According to r²SCAN, cubic AgPdCa2 (space group Fm-3m) has a volume of 23 Å³/atom. At the r²SCAN level, orthorhombic AgCuCa2 (space group Amm2) shows a volume of 25 Å³/atom. At the r2SCAN+rVV10 level, C13H9MnNO5 (space group Imma) shows a volume of 11 Å³/atom. In the lab, C13H9MnNO5 (Imma) shows a volume of 11.56 Å³/atom (173 K, diffraction). According to r2SCAN+U, Rb2NaUF8 (space group I-4m2) has a volume of 17 Å³/atom. According to r²SCAN, tetragonal AlRh5Ca2P2 (space group P4/mbm) has a volume of 16 Å³/atom. At the r²SCAN level, tetragonal Co2CsS2 (space group I4/mmm) shows a volume of 21 Å³/atom. According to r²SCAN, orthorhombic CuAg3Se2 (space group Ibam) has a volume of 20 Å³/atom. At the r2SCAN+rVV10 level, orthorhombic AgBa3As4 (space group Immm) shows a volume of 31 Å³/atom. According to r²SCAN, Ca2Ag4In5 (space group Immm) has a volume of 23 Å³/atom. According to r²SCAN, TlCrOsO6 (space group P312) has a volume of 12 Å³/atom. At the r²SCAN level, orthorhombic PdIrFe2 (space group Pmmm) shows a volume of 14 Å³/atom. According to r²SCAN, hexagonal Ni6FeSb (space group P-6m2) has a volume of 12 Å³/atom. At the r²SCAN level, hexagonal ordered LaPdSb0.5As0.5 (space group P-6m2) shows a volume of 24 Å³/atom. According to r²SCAN, orthorhombic Rh4Mo3 (space group Immm) has a volume of 14 Å³/atom. At the r²SCAN level, Ba2Ca3Pt2 (space group C2/m) shows a volume of 34 Å³/atom. According to r²SCAN, tetragonal Ru3MgSi2 (space group P4/mmm) has a volume of 13 Å³/atom. According to r²SCAN, tetragonal Pt4La2Ge3P (space group P-4m2) has a volume of 19 Å³/atom. According to r²SCAN, monoclinic TaSr3O6 (space group C2/m) has a volume of 15 Å³/atom. According to r2SCAN+U, CeAmV2O8 (space group I-4m2) has a volume of 15 Å³/atom. According to r²SCAN, Sc4PtAgAu2 (space group R-3m) has a volume of 19 Å³/atom. According to r2SCAN+rVV10, triclinic C13H18N4S (space group P-1) has a volume of 9 Å³/atom. At the r²SCAN level, tetragonal AgHfGe2 (space group P4/nmm) shows a volume of 18 Å³/atom. At the r²SCAN level, Cr3TaS8 (space group R-3m) shows a volume of 19 Å³/atom. According to r²SCAN, orthorhombic Mn6SiB2 (space group Immm) has a volume of 10 Å³/atom. At the r²SCAN level, tetragonal Au2MgSc (space group P4/mmm) shows a volume of 19 Å³/atom. According to r²SCAN, trigonal SrAlP2O8 (space group P-3m1) has a volume of 13 Å³/atom. At the r2SCAN+rVV10 level, triclinic C9H5O5Re (space group P-1) shows a volume of 12 Å³/atom. In experiments on it, the volume is 12.25 Å³/atom (183 K, diffraction). At the r2SCAN+rVV10 level, orthorhombic AgLaTe2 (space group Amm2) shows a volume of 32 Å³/atom. According to r²SCAN, rhombohedral LaCaNS (space group R3m) has a volume of 21 Å³/atom. At the r2SCAN+U level, orthorhombic GaCo2YSr2O7 (space group Ima2) shows a volume of 13 Å³/atom. According to r²SCAN, orthorhombic Ga2In2IrSr (space group Pmma) has a volume of 22 Å³/atom. At the r²SCAN level, tetragonal Al3PtSr (space group I4mm) shows a volume of 21 Å³/atom.